Calculations on ZrTiAs2 in R-3m with HSE06 yield a density of states N(E) averaged over approximately E_F ± 0.2 eV of 0.540 states/eV per atom and an average v_F of 5.149 10⁵ m/s.
With HSE06, we obtain for orthorhombic Sr2CdSb2 in #36 (+1% strain applied along the [001] axis) a lowest zone-center optical phonon frequency (negative if imaginary) of 52.03 cm⁻¹.
With r²SCAN+SOC, we obtain for monoclinic BeSn2ZnTe4 in #12 (remark: doubtful: it includes the strain energy of another functional's geometry) a heat of formation of -0.11 eV per atom.
With HSE06, we obtain for tetragonal Ti2CuPd5 in #139 a magnetization M of 0.18 μB/atom.
With PBEsol+D3(BJ), we obtain for triclinic Ga4TeS3H4 in #1 (remark: doubtful: it relaxed to a cell whose proportions differ from the given one's by over 8%) a heat of formation of -0.37 eV per atom.
Calculations on tetragonal RbNa2CuO2 in #139 with r²SCAN (remark: doubtful) yield an orientationally averaged effective hole mass (harmonic average) of 2.728 mₑ.
Calculations on orthorhombic SrAg2PbS4 in #23 (at the lattice parameters of SrAg2GeS4) with MGGAC yield a calculated energy gap of 0.00 eV.
With PBEsol, we obtain for trigonal BaGe2 in #164 (remark: without LO-TO splitting) an ω_max(Γ) of 213 cm⁻¹.
Calculations on monoclinic NaLiAu2Pb2Te4 in #3 (-3% axial strain along [100] at fixed cross-section) with HSE06 yield a lowest zone-center optical phonon frequency (negative if imaginary) of 23.03 cm⁻¹.
Calculations on cubic CrSi in #198 with TPSS yield a density of states N(E) averaged over approximately E_F ± 0.2 eV of 1.039 states/eV per atom.
With PBEsol, we obtain for monoclinic Ag2HSeI in #11 (at the lattice parameters of K2HSeI) a n_∞ (orientational average) of 2.092.
Calculations on trigonal CsK2I3 in #164 with PET-MAD-S 1.6+D3(BJ) (machine-learned potential) yield an average volume per atom of 46.9 Å³ per atom.
With HISS, we obtain for trigonal Mg3LaAl8 in #156 a density of states N(E) averaged over approximately E_F ± 0.4 eV of 0.328 states/eV per atom.
Calculations on AlB3N4 in P-4m2 (+1.2% biaxial strain in the (001) plane) with GFN1-xTB (tight binding) yield an average volume per atom of 7.3 Å³ per atom.
Calculations on cubic ZrS2 in #227 with PET-OMAD-S (machine-learned potential) yield a longitudinal sound speed in the polycrystalline material of 4.583 km/s, an aggregate shear-wave velocity V_S of 2.701 km/s and a Debye temperature (elastic) of 315.3 K.
Calculations on Na2LiRhH6 in Fm-3m with PET-OMAD-S (machine-learned potential) yield an average volume per atom of 9.4 Å³ per atom.
Calculations on W5Ru3 in P-4m2 with HSE06 yield an average volume per atom of 15.0 Å³ per atom.
With r²SCAN+rVV10, we obtain for Hf3ZrN4 in Pmmm a calculated energy gap of 0.00 eV.
Calculations on monoclinic Ca2La4CoNi3 in #8 ((001) biaxial strain, ε = -1%) with HSE06 yield a density of states N(E) averaged over approximately E_F ± 0.2 eV of 0.667 states/eV per atom, an energy difference ΔE with respect to the unstrained lattice of 1.466 meV atom⁻¹ and an average in-plane stress (tensile positive) of -0.876 GPa.
Calculations on Cd3NCl2I in Pm with rVV10 yield an average volume per atom of 27.4 Å³ per atom.
With N12, we obtain for tetragonal Ga3P2Sb in #119 (at p = 6 GPa) a calculated lowest direct band-gap energy E_dir of 0.724 eV. Experimentally, Ga3P2Sb (alloy, F-43m) has a band gap of 1.7 eV (film, spectroscopic ellipsometry).
Calculations on SiGe in Imm2 (-0.8% biaxial strain in the (001) plane) with r²SCAN yield a lowest zone-center optical phonon frequency (negative if imaginary) of 107.4 cm⁻¹.
Calculations on tetragonal V4PdSi5 in #123 with PBEsol yield an average volume per atom of 12.9 Å³ per atom.
With r²SCAN, we obtain for InSb-IV in #63 (+1.2% strain applied along the [001] axis) (remark: without LO-TO splitting) an ω_max(Γ) of 156 cm⁻¹. In experiments on unstrained InSb (zinc blende, F-43m), the highest zone-centre phonon is 180 cm⁻¹ (Raman spectroscopy).